Computed values

1. NaCrSe2 (R-3m): PW91 largest spin moment on one atom 3.033 μB; vs experiment: ordered moment = 2.36 μB (for Cr, powder neutron diffraction)
2. cubic CaF$_2$ (Fm$\bar{3}$m): PBEsol (remark: doubtful; without LO-TO splitting) highest zone-center phonon 319 cm⁻¹; vs experiment: highest zone-centre phonon = 323 cm⁻¹ (fluorite, single crystal, 300 K, Raman spectroscopy)
3. Fe3Ni2 (C2/m), -2.4% biaxial strain in the (100) plane: PBEsol volume 10.7 Å³ per atom
4. TaPtS4 (P2/m), on the lattice of VPtS4: PBE density of states at the Fermi level 0.689 states/eV per atom